Simulation summary

At the RPBE level, IrNbGe (Pnma, #62) (compare: structure) shows a RPBE equilibrium volume of 16.09 A^3/atom and a formation energy computed using the RPBE functional of -0.508 eV per atom. In experiments on it, the volume is 15.52 Å³/atom (diffraction).
According to RPBE, TiBi2O5 (Cmc21, #36) (compare: mixture) has a RPBE equilibrium volume of 18.00 A^3/atom and a formation energy computed using the RPBE functional of -1.803 eV per atom.
At the RPBE level, AuGe4 (Ccce, #68) (compare: elements) shows a RPBE equilibrium volume of 20.20 A^3/atom and a formation energy computed using the RPBE functional of 0.168 eV per atom.
According to RPBE, Ti6N5 (C2/m, #12) (compare: elements) has a RPBE equilibrium volume of 10.64 A^3/atom and a formation energy computed using the RPBE functional of -1.482 eV per atom.
According to RPBE, tantalum digermanide (P6222, #180) (compare: mixture) has a RPBE equilibrium volume of 16.71 A^3/atom and a formation energy computed using the RPBE functional of -0.181 eV per atom. Experimentally, TaGe2 (P6222) has a volume of 15.79 Å³/atom (diffraction).
At the RPBE level, CaHgO2 (R-3m) (compare: mixture) shows a RPBE equilibrium volume of 18.80 A^3/atom and a formation energy computed using the RPBE functional of -1.583 eV per atom.